Simulation summary

1. MgNbRh2 [Fm-3m]: r2SCAN meta-GGA D(E) averaged from about 0.2 eV below to about 0.2 eV above E_F 0.772 states/eV per atom, average Fermi velocity 2.918 10⁵ m/s, c11 177.2 GPa, c12 196.7 GPa
2. CuFeNiCo [Pmm2], ε_biax = +1.5% in the (001) plane: r2SCAN meta-GGA D(E) averaged from about 0.2 eV below to about 0.2 eV above E_F 0.711 states/eV per atom, degree of spin polarisation around E_F -57.69 %, max. atomic spin moment m_s 2.920 Bohr magnetons
3. Ru2MoTi [P4/mmm]: AM05 (remark: doubtful: the average over energy may be far from the value at the Fermi level itself, and can even change the other way) D(E) averaged from about 0.2 eV below to about 0.2 eV above E_F 0.767 states/eV per atom
4. Mo2NbSe4Te2 [P3m1]: rev-vdW-DF2 D(E) averaged from about 0.2 eV below to about 0.2 eV above E_F 0.464 states/eV per atom
5. Al2Cu3AgIr2 [R3m], ε_biax = -2% in the (0001) plane: optB88-vdW D(E) averaged from about 0.2 eV below to about 0.2 eV above E_F 0.437 states/eV per atom
6. ZnCu7 [Fm-3m]: r2SCAN meta-GGA D(E) averaged from about 0.2 eV below to about 0.2 eV above E_F 0.297 states/eV per atom
7. Ni2Mo3Nb4 [P-3m1]: r2SCAN meta-GGA D(E) averaged from about 0.2 eV below to about 0.2 eV above E_F 1.058 states/eV per atom
8. A15 V3Pt [Pm-3n], -1% uniaxial strain along [111]: r2SCAN meta-GGA D(E) averaged from about 0.2 eV below to about 0.2 eV above E_F 1.365 states/eV per atom, E_strained − E_unstrained 1.007 meV atom⁻¹, uniaxial stress (tension positive) -2.413 GPa
9. WSi [P4/nmm]: HSE03 D(E) averaged from about 0.2 eV below to about 0.2 eV above E_F 0.203 states/eV per atom, average Fermi velocity 5.180 10⁵ m/s
10. ScNiCuAl [P-3m1]: r2SCAN meta-GGA D(E) averaged from about 0.2 eV below to about 0.2 eV above E_F 0.568 states/eV per atom
11. Rh5Ge [C2/m], +3% biaxial strain in the (001) plane, other dimensions held: r2SCAN meta-GGA D(E) averaged from about 0.2 eV below to about 0.2 eV above E_F 1.239 states/eV per atom, E_strained − E_unstrained 41.58 meV atom⁻¹, half-trace of the in-plane stress tensor (compression negative) 14.73 GPa
12. Al5CoMn4 [P4/mmm], ε_biax = +1% in the (001) plane: SOGGA11 D(E) averaged from about 0.2 eV below to about 0.2 eV above E_F 0.514 states/eV per atom, degree of spin polarisation around E_F -27.93 %, max. atomic spin moment m_s 2.262 Bohr magnetons
13. Co4SrP3 [P4/mmm], same cell size and shape as SrRh4P3: GGA-PBEsol D(E) averaged from about 0.2 eV below to about 0.2 eV above E_F 0.840 states/eV per atom
14. Fe2P-type Pt2Ge [P-62m]: r2SCAN meta-GGA D(E) averaged from about 0.2 eV below to about 0.2 eV above E_F 0.232 states/eV per atom, Hill shear modulus 34.67 GPa, E_VRH 98.08 GPa, c11 223.3 GPa, c12 187.1 GPa, c13 173.0 GPa
15. FeCo2Ga [Fm-3m], at 6 GPa: LAK D(E) averaged from about 0.2 eV below to about 0.2 eV above E_F 0.627 states/eV per atom, average Fermi velocity 3.642 10⁵ m/s, degree of spin polarisation around E_F -48.89 %, max. atomic spin moment m_s 3.016 Bohr magnetons
16. GaTi2N MAX phase, uniaxially strained by +2.25% along [0001], zero transverse strain: r2SCAN+D3(BJ) D(E) averaged from about 0.2 eV below to about 0.2 eV above E_F 0.399 states/eV per atom, E_strained − E_unstrained 6.153 meV atom⁻¹, uniaxial stress (tension positive) 6.755 GPa
17. Mn5WSc4 [P4/mmm]: optPBE-vdW D(E) averaged from about 0.2 eV below to about 0.2 eV above E_F 1.172 states/eV per atom, degree of spin polarisation around E_F -45.60 %, max. atomic spin moment m_s 2.023 Bohr magnetons
18. L12 FeNi3, +4.5% biaxial strain parallel to (111), zero out-of-plane strain: PBEsol+SOC D(E) averaged from about 0.2 eV below to about 0.2 eV above E_F 0.802 states/eV per atom, max. atomic spin moment m_s 2.962 Bohr magnetons, maximum on-site orbital magnetic moment (absolute value) 0.062 Bohr magnetons; vs experiment: unstrained FeNi3 (Cu3Au type, Pm-3m): ordered moment = 2.99 μB (for Fe, ordered state)
19. AlSc2 [P63/mmc]: GGA-PBEsol D(E) averaged from about 0.2 eV below to about 0.2 eV above E_F 1.308 states/eV per atom
20. CdHg2Te3 [P-3m1]: PBEsol+D3(BJ) D(E) averaged from about 0.2 eV below to about 0.2 eV above E_F 0.456 states/eV per atom
21. Hf2TlC [P63/mmc], -1.5% uniaxial strain along [0001]: DFT-LDA D(E) averaged from about 0.2 eV below to about 0.2 eV above E_F 0.258 states/eV per atom
22. PdRuAs [F-43m], same cell size and shape as RuPdP: MS1 D(E) averaged from about 0.2 eV below to about 0.2 eV above E_F 0.338 states/eV per atom, average Fermi velocity 8.244 10⁵ m/s
23. In2SnSTe2 [P3m1]: r2SCAN+SOC D(E) averaged from about 0.2 eV below to about 0.2 eV above E_F 0.262 states/eV per atom
24. In3S4 [C2/m], same cell size and shape as Bi3S4: vdW-DF-cx D(E) averaged from about 0.2 eV below to about 0.2 eV above E_F 0.195 states/eV per atom
25. NiCo2Ta [I-4m2], [100], [001] shear strain component = +1.5%: SOGGA D(E) averaged from about 0.2 eV below to about 0.2 eV above E_F 0.855 states/eV per atom, average Fermi velocity 2.270 10⁵ m/s, degree of spin polarisation around E_F -50.02 %, max. atomic spin moment m_s 0.960 Bohr magnetons
26. C40 TaSi2 [P6422], +1.5% biaxial strain in the (0001) plane: GGA-PBEsol D(E) averaged from about 0.2 eV below to about 0.2 eV above E_F 0.351 states/eV per atom, E_strained − E_unstrained 8.391 meV atom⁻¹, half-trace of the in-plane stress tensor (compression negative) 6.137 GPa
27. Au2Te2Se [C2/m]: DFT-LDA (remark: doubtful: the cells may differ in a second way, such as a distortion that only some of them made, so their differences needn't come from the stated change) D(E) averaged from about 0.2 eV below to about 0.2 eV above E_F 0.501 states/eV per atom
28. Au4AgSc5 [P4/mmm]: GGA-PBEsol (remark: doubtful) D(E) averaged from about 0.2 eV below to about 0.2 eV above E_F 0.827 states/eV per atom
29. LaNiSb2 [P4/nmm]: DFT-LDA D(E) averaged from about 0.2 eV below to about 0.2 eV above E_F 0.635 states/eV per atom
30. AlTa2Ti3C2 [P3m1]: HSE06 hybrid DFT D(E) averaged from about 0.2 eV below to about 0.2 eV above E_F 0.512 states/eV per atom
31. gamma′-Ni3Al [Pm-3m], +0.8% uniaxial strain along [111]: r2SCAN meta-GGA D(E) averaged from about 0.2 eV below to about 0.2 eV above E_F 0.584 states/eV per atom, average Fermi velocity 3.129 10⁵ m/s, degree of spin polarisation around E_F -64.66 %, max. atomic spin moment m_s 0.327 Bohr magnetons; vs experiment: unstrained Ni3Al (cubic Cu3Au type (L1_2), Pm-3m): ordered moment = 0.075 μB (for Ni, magnetisation)
32. Sc2Ir3Pb2 [R3m], on the lattice of Sc2Ir3Sn2: optB88-vdW D(E) averaged from about 0.2 eV below to about 0.2 eV above E_F 0.375 states/eV per atom